DFT results

Calculations on cubic In4Sn4Bi3Sb in P-43m with GGA-PBEsol yield a volume of 32.3 Å³ per atom.
Calculations on YAg2Ga2 in I4/mmm (at 2.5 GPa) with GGA-PBEsol yield a volume of 18.6 Å³ per atom.
Calculations on tetragonal Lu2BiO2 in I4/mmm (at p = 16 GPa) with GGA-PBEsol yield a volume of 16.1 Å³ per atom.
With r²SCAN, we obtain for monoclinic Fe3Si4 in C2/m (AFM, alternating (010) planes) a volume of 13.0 Å³ per atom.
With rev-vdW-DF2, we obtain for rhombohedral Ga2B2N3P in R3m a volume of 10.3 Å³ per atom.
Calculations on triclinic C12H12N2Te2 in P-1 (at p = 4 GPa) with r2SCAN+D3(BJ) yield a volume of 9.4 Å³ per atom. Experimentally, C12H12N2Te2 (P-1) at ambient pressure has a volume of 11.63 Å³/atom (93 K, diffraction).
With EAM (force field), we obtain for Ti3Mo in Cmcm a volume of 17.2 Å³ per atom.
Calculations on tetragonal silicon disulfide in I4/mcm with r2SCAN+D4 yield a volume of 26.3 Å³ per atom. Measurements on SiS2 (I-42d) find a volume of 21.34 Å³/atom (diffraction).
Calculations on rhombohedral Sr2PtNiO6 in R-3 with GGA-PBEsol yield a volume of 11.6 Å³ per atom.
With GGA-PBEsol, we obtain for Pd8Zn2Pb in C2/m a volume of 15.0 Å³ per atom.
With r2SCAN+rVV10, we obtain for GeAs2Te4 in R-3m (-1% biaxial strain in the (0001) plane) a volume of 27.5 Å³ per atom.
Calculations on monoclinic BaBi2 in P21/m with BEEF-vdW yield a volume of 39.5 Å³ per atom.
Calculations on tetragonal BaLuFe2O5 in P4/mmm with SevenNet-0 (machine-learned potential) yield a volume of 13.2 Å³ per atom.
Calculations on Sn9Ge3Si8 in C2 (+1% uniaxial strain along [001]) with PET-MAD-S 1.6+D3(BJ) (machine-learned potential) yield a volume of 26.6 Å³ per atom.
Calculations on tetragonal CrFe5Cu2 in I4/mmm with rVV10 (remark: doubtful) yield a volume of 11.5 Å³ per atom.
With PBEsol+SOC, we obtain for tetragonal K2TaAlO6 in I4/mmm a volume of 11.9 Å³ per atom.